DFT results

GW (G0W0 from PBE) gives Be2ClN2Y (P-6m2) a calculated E_g of 2.63 eV.

WC gives an ultrathin sheet of BiSbSeTe2 a calculated E_g of 0.68 eV.

LDA+SOC gives alpha-LiFeO2-type InLiO2 ((001)-plane biaxial strain: +2.4%) a calculated E_g of 1.94 eV. In the lab, InLiO2 (I41/amd) shows an optical gap of 4.0 eV (from a Tauc plot, at an unstated temperature, by diffuse reflectance, on a powder).

GW (G0W0 from PBE) gives NaMgF3 (Pm-3m) a calculated E_g of 10.36 eV.

GGA-PBE predicts that NiZnInBi (P3m1) (+1.5% biaxial strain in the (0001) plane) has a calculated E_g of 0.00 eV.

LDA gives Ga3P2N (Cmc21) (+2.4% uniaxial strain along [001]) a calculated E_g of 1.36 eV.

HSE06 predicts that HgAl2S4 (Fd-3m) (on the lattice of HgCr2S4) has a calculated E_g of 2.51 eV.

HSE06 predicts that InN8ScY6 (P2/m) has a calculated E_g of 1.46 eV.

HSE06@PBE predicts that Ba2HfO6Pb (Cmmm) (using the Sr2HfPbO6 cell parameters) has a calculated E_g of 2.22 eV.

GGA-PBE predicts that GaO3Sc (R32) (under 8 GPa) has a calculated E_g of 3.95 eV.

vdW-DF-C09 predicts that Ag9In5 (P3m1) has a calculated E_g of 0.00 eV.

HSE06 predicts that CdSe3Th (Cmcm) has a calculated E_g of 1.73 eV.